Simulation summary

Zr-Ga-Al compound ZrGaAl [Cmmm]
functional: r2SCAN
K0: 109 GPa

MgCuGaSn3As6 [P-42m]
functional: r2SCAN+rVV10
K0: 63 GPa

HfTi3C3N [Pm]
functional: r2SCAN
K0: 264 GPa

CsIr2O4 [P21/m]
functional: r2SCAN
K0: 83 GPa

Lu3Ir4Si4 [Immm]
functional: LDA
K0: 198 GPa

zirconium vanadium manganese germanide (Zr2VMnGe2) [P-4m2]
functional: r2SCAN
K0: 125 GPa

yttrium bismuth manganese oxide (YBi2Mn3O11) [Pn-3]
functional: r2SCAN
K0: 171 GPa

nickel aluminum telluride (Ni3Al2Te) [R-3m]
functional: r2SCAN
K0: 138 GPa

yttrium molybdenum oxide (Y2Mo2O7) [I41/a]
functional: r2SCAN+U
K0: 195 GPa

tantalum nitride (Ta2N3) [Ia-3]
functional: r2SCAN
K0: 288 GPa
lab value: Ta2N3 (Pnma): bulk modulus 319 GPa (powder, experimental bulk modulus from cited work)

HgSiSe3 [Pnma]
functional: r2SCAN
K0: 16 GPa

Hf-Pt-Ag compound HfPt6Ag [R-3m]
functional: r2SCAN
K0: 230 GPa

Y-Hf-Ti-Ru compound YHf3TiRu5 [R3m]
functional: r2SCAN
K0: 186 GPa

ordered In0.75Ga0.25P [P-4m2]
functional: r2SCAN+rVV10
K0: 75 GPa

molybdenum selenide (Mo36Se43) [P3]
functional: r2SCAN
K0: 34 GPa

RaSnO3 [P63/mmc]
functional: r2SCAN
K0: 136 GPa